Computed values

Task: estimate the r2SCAN meta-GGA result for the neutral point defect Ge_{Pt} (site 5 of 6) in ordered PtGe₀.₃₇₅Si₀.₆₂₅ (Cm, no. 8) (32-atom supercell, referenced to the pure elements).
Answer: E_form 3.28 eV

Task: estimate the DFT (PBEsol) result for the (11-20) surface of AgGaNBr (R3m) (6.7 Å film).
Answer: E_vac − E_CBM 4.87 eV

Task: estimate the r2SCAN meta-GGA result for a (11-20) slab of BaMgC₂O₆ (R-3m, no. 166) (5.0 Å slab).
Answer: E_vac − E_CBM 2.11 eV

Q: What does rev-vdW-DF2 give for the neutral point defect V_{Mo} (site 2 of 2) in ordered W₀.₅Mo₀.₅Se₀.₂₅Te₁.₇₅ (P3m1, no. 156) (36 atoms per supercell)?
A: The mean outward NN displacement Δr around the defect is -0.087 Å and the largest atomic shift in the host crystal is 0.104 Å.

Task: estimate the DFT (PBE) result for the point defect S_{N} in sinoite (disilicon dinitride oxide) (1 of 12 replaced) (remark: doubtful).
Answer: substitution energy 4.84 eV

Task: estimate the DFT (PBE) result for the point defect Hf_{Mo} in body-centered cubic molybdenum (1 of 32 replaced).
Answer: a-axis lattice constant 3.169 Å, average distance from the impurity site to the 8 nearest atoms 2.798 Å and relative change in volume per atom 0.906 %

Q: What does HSE06 hybrid DFT give for the point defect P_{Si} (site 3 of 3) in ordered Ge₀.₂₅Si₀.₇₅ (P-6m2, no. 187) (16.7% P-doped)?
A: The computed HOMO-LUMO energy gap ΔE_HL is 0.000 eV.

Task: estimate the DFT (PBEsol) result for a (110) slab of ordered Sc₀.₅In₀.₅N (P4/mmm, no. 123) (9.1 Å slab).
Answer: mean nearest-neighbor separation 2.215 Å, height difference between the highest and lowest nuclei in the film 6.945 Å and minimum distance between any two atoms 2.143 Å

Q: What does DFT (PBE) give for a sheet of ordered CrI₂.₅Cl₀.₅ (remark: doubtful)?
A: The valence band maximum below the vacuum level is 5.94 eV.

Task: estimate the PET-OMAD-S (machine-learned potential) result for a (110) slab of half-Heusler MgCuSn (6.5 Å slab).
Answer: E_surf 0.95 J m⁻²

Q: What does DFT (PBEsol) give for the point defect Ga_{Si} (site 3 of 5) in PbSi₅Ge₆ (P3m1, no. 156) (20% Ga-doped)?
A: The DOS near E_F (about ±0.4 eV) is 0.167 states/eV per atom.

Task: estimate the DFT-LDA result for the point defect I_{Te} (next to 4 Cd) in MgCd₂SeTe₂ (P3m1, no. 156) (1 of 8 replaced).
Answer: computed HOMO-LUMO energy gap ΔE_HL 0.000 eV

Q: What does PW91 give for hcp platinum?
A: The computed band-gap energy is 0.00 eV.
Measurements on Pt (Fm-3m) find a band gap of 0 eV (a metal, no gap).

Task: estimate the r2SCAN meta-GGA result for zinc-blende scandium nitride.
Answer: computed band-gap energy 2.81 eV
Experimentally, ScN (rock salt, Fm-3m) has a band gap of 1.2 eV (ARPES).

Task: estimate the DFT-LDA result for a (0001) slab of gallium aluminum oxide (GaAlO₃) (R-3, no. 148) (4.4 Å slab).
Answer: E_vac − E_CBM 3.48 eV

Q: What does vdW-DF2 give for a (001) slab of guanajuatite (bismuth selenide) (17.1 Å slab)?
A: The E_vac − E_CBM is 4.47 eV.

Q: What does PBE+D3(BJ) give for a sheet of ordered GaSe₀.₆₂₅S₀.₃₇₅ (Cm, no. 8) (1 layer thick) (remark: doubtful)?
A: The E_vac − E_CBM is 3.84 eV.

Q: What does LAK give for titanium molybdenum carbide (TiMoC) (P3m1, no. 156)?
A: The DOS near E_F (about ±0.4 eV) is 0.430 states/eV per atom.

Task: estimate the DFT (PBEsol) result for the point defect Sb_{Si} in Ge₂SiC (P-4m2, no. 115) (1 of 8 replaced).
Answer: substitution energy 1.12 eV

Task: estimate the DFT (PBE) result for a (11-20) slab of ordered Ga₀.₆Al₀.₄As (R3m, no. 160) (8.1 Å slab).
Answer: E_vac − E_CBM 4.02 eV

Q: What does DFT (PBEsol) give for the point defect Cu_{Co} in Rh-Co compound RhCo (R-3m, no. 166) (1 of 16 replaced)?
A: The DOS near E_F (about ±0.4 eV) is 1.415 states/eV per atom, the DOS spin polarization near E_F is -20.61 % and the maximum atom-resolved spin moment is 1.756 Bohr magnetons.

Q: What does GFN1-xTB (tight binding) give for anti-CdI2-type dititanium oxide?
A: The DOS near E_F (about ±0.4 eV) is 2.356 states/eV per atom.

Task: estimate the DFT (PBE) result for the point defect Li_{Na} in cesium sodium indium fluoride (Cs₂NaInF₆) (Fm-3m, no. 225) (1 of 4 replaced).
Answer: a-axis lattice constant 9.058 Å, average distance from the impurity site to the 6 nearest atoms 2.460 Å and relative change in volume per atom -0.171 %

Task: estimate the r2SCAN meta-GGA result for the neutral point defect Br_{Cl} (site 2 of 2) in a sheet of ordered ZrNCl₀.₇₅Br₀.₂₅ (36-atom supercell, referenced to the pure elements).
Answer: E_form 0.43 eV

Q: What does MACE-MPA-0 (machine-learned potential) give for MnSTe (Pca2₁, no. 29) (remark: without LO-TO splitting)?
A: The highest optical phonon frequency at Γ is 212 cm-1.

Q: What does r2SCAN meta-GGA give for ordered Al₀.₇In₀.₁Ga₀.₂As₀.₄Sb₀.₆ (Pm, no. 6)?
A: The V/N is 27.2 Å³ per atom.

Task: estimate the DFT-LDA result for the neutral point defect V_{Ga} (site 2 of 2) in Ga₂AlBSb₄ (R3m, no. 160) (32-atom supercell, referenced to the pure elements) (remark: doubtful: it includes the strain energy of another functional's geometry).
Answer: E_form 1.70 eV

Q: What does HSE06 hybrid DFT give for a (010) slab of ordered GeS₀.₅Te₀.₅ (Cm, no. 8) (4.0 Å slab)?
A: The E_vac − E_CBM is 3.75 eV.

Task: estimate the SevenNet-l3i5 (machine-learned potential) result for a (010) slab of ordered Hf₀.₅Zr₀.₅O₂ (Pc, no. 7) (15.1 Å slab).
Answer: E_surf 1.62 J m⁻²

Task: estimate the DFT (PBEsol) result for a (110) slab of Co-Fe-Ni compound Co₃Fe₂Ni (Pmm2, no. 25) (4.0 Å slab).
Answer: E_surf 2.45 J m⁻²

Q: What does DFT (PBE) give for the neutral point defect V_{N} (next to 1 Ga and 3 In) in ordered In₀.₅Ga₀.₂₅Al₀.₂₅N (Pm, no. 6) (32 atoms per supercell)?
A: The mean outward NN displacement Δr around the defect is -0.080 Å and the largest atomic shift in the host crystal is 0.196 Å.

Task: estimate the r2SCAN meta-GGA result for the neutral point defect V_{Zn} (next to 4 S) in ordered Hg₀.₅Zn₀.₅S₀.₅Se₀.₅ (R3m, no. 160) (48 atoms per supercell) (remark: doubtful: the moment doesn't fit the electron count, so bands are partly filled on this k-mesh).
Answer: total magnetic moment per cell 0.507 Bohr magnetons and maximum atom-resolved spin moment 0.048 Bohr magnetons